First-principles data

We ran DFT (PBEsol) on TaZrCN in P4/mmm and found that its calculated band gap is 0.00 eV.
We ran PET-OMAD-S (machine-learned potential) on SbAlNP in P3m1 and found that its energy of formation is -0.03 eV per atom.
When a sheet of GeSe is calculated with PET-OMAD-S (machine-learned potential) (remark: without LO-TO splitting), the top optical phonon is 229 cm⁻¹.
We ran rev-vdW-DF2 on cubic barium stannate (+2% biaxial strain in the (111) plane) and found that its calculated smallest direct gap is 0.897 eV. In experiments on unstrained BaSnO3 (cubic perovskite, Pm-3m), the smallest direct gap is 3.1 eV (single crystal, optical transmission).
We ran DFT (PBEsol) on rock-salt sodium fluoride in Fm-3m (+0.75% biaxial strain in the (111) plane) and found that its volume is 12.5 Å³ per atom. Experiment gives unstrained NaF (Fm-3m) a volume of 12.44 Å³/atom (303 K, diffraction).
When a sheet of tungsten dioxide is calculated with DFT (PBEsol), the calculated band gap is 1.44 eV.
When AlCo2La2As in P4mm is calculated with DFT (PBEsol), the density of states within about 0.2 eV of the Fermi level is 0.671 states/eV per atom, the spin polarisation near the Fermi level is 22.37 % and the largest spin moment on one atom is 0.584 μB.
When In2TeSe in P-6m2 (+4.5% biaxial strain in the (0001) plane) is calculated with rev-vdW-DF2, the volume is 35.0 Å³ per atom.